KIn(C2O4)2·4H2O (I41/a): calculated and measured properties

Volume
- calculated, r²SCAN+rVV10: 10.23 Å³/atom
- expt.: 10.54 Å³/atom (diffraction)